Simulation summary

According to hybrid DFT (HSE06), Ag3VO4 (space group I-42m, no. 121) has a volume of 16 A^3/atom. Experimentally, Ag3VO4 (C2/c) has a volume of 14.58 Å³/atom (100 K, diffraction).
According to r²SCAN+rVV10, In2Te (space group P-3m1, no. 164) has a volume of 30 A^3/atom.
At the DFT (r2SCAN) level, ScAg3Zn8 (space group Pm-3m, no. 221) shows a volume of 16 A^3/atom.
According to r²SCAN0, Pd8Pt7SnF48 (space group R-3) has a volume of 13 A^3/atom.
According to r²SCAN+rVV10, In24RuAs7Se24 (space group P1, no. 1) has a volume of 28 A^3/atom.
At the DFT (r2SCAN) level, LiPdAu2O4 (space group C2/m, no. 12) shows a volume of 12 A^3/atom.
At the hybrid DFT (HSE06) level, Sb2(SeO3)3 (space group P21/c, no. 14) shows a volume of 18 A^3/atom.
At the r²SCAN+rVV10 level, Zr2Nb2Pt (space group I4/mmm, no. 139) shows a volume of 19 A^3/atom.
According to r²SCAN+rVV10, BaBe(PO4)F (space group Cc, no. 9) has a volume of 12 A^3/atom. In the lab, BaBe(PO4)F (P1) shows a volume of 12.49 Å³/atom (diffraction).
At the r²SCAN+rVV10 level, Na3HfNbSi3O12 (space group Cc, no. 9) shows a volume of 13 A^3/atom.
At the DFT (r2SCAN) level, Zr15NiSi16 (space group Cm, no. 8) shows a volume of 18 A^3/atom.
At the DFT (r2SCAN) level, Mg2MnNb2O8 (space group C2/c, no. 15) shows a volume of 11 A^3/atom.